Compound & Space group & Case & Method & Remark & Computed smallest direct band-gap energy E$_{g}$,dir [eV] & experiment \\
\hline
CsHoZnTe3 & Cmcm & on the r2SCAN+rVV10 structure & PBE0 & 4f levels left out & 2.74 & band gap 2.12 eV (approximate value) \\
nichromite (Cr$_{2}$NiO$_{4}$) & - & - & PBE0 & - & 4.41 & optical gap 1.8 eV (spinel, ceramic, 298 K, direct-transition plot, UV-Vis absorption) \\
SmCsGeSe$_{4}$ & No. 19 & on the r2SCAN+rVV10 structure & B3LYP & 4f levels left out & 2.97 & band gap 2.2 eV \\
Ru$_{2}$Ge$_{3}$ & No. 116 & on the r2SCAN structure & r2SCAN0 & - & 1.50 & band gap 0.34 eV (high-temperature, thermal gap) \\
Ba$_{5}$B$_{3}$O$_{9}$F & No. 62 & on the r2SCAN structure & HSE06 with spin-orbit coupling & - & 5.68 & optical gap 5.42 eV (orthorhombic, Sr5(BO3)3F type, single crystal, 80 K, optical absorption) \\
Bi$_{2}$Sr$_{2}$O$_{5}$ & No. 62 & - & r2SCAN+rVV10 & - & 2.67 & - \\
CoBr$_{2}$ & No. 164 & on the r2SCAN+U+rVV10 structure & r2SCAN0 & - & 4.99 & CoBr2 (P-3m1): band gap 3.0 eV (film, 1 layer, scanning tunnelling spectroscopy) \\
MnNa$_{2}$Ge$_{2}$Se$_{6}$ & No. 140 & on the r2SCAN+rVV10 structure & PBE0 & - & 3.08 & - \\
jalpaite (CuAg$_{3}$S$_{2}$) & - & on the r2SCAN structure & QSGW & - & 1.26 & optical gap 1.05 eV (jalpaite, I41/amd, optical reflectance) \\
Ho$_{2}$Ba$_{3}$P$_{4}$S$_{16}$ & No. 60 & on the r2SCAN structure & G₀W₀@r2SCAN & 4f levels left out & 4.16 & - \\
CuBaSF & No. 129 & on the r2SCAN structure & HSE06 with spin-orbit coupling & - & 2.76 & band gap 3.2 eV (optical measurement) \\
hexagonal LaBr$_{3}$ & No. 176 & on the r2SCAN+rVV10 structure & DD-r2SCANH with spin-orbit coupling & - & 5.37 & band gap 5.9 eV \\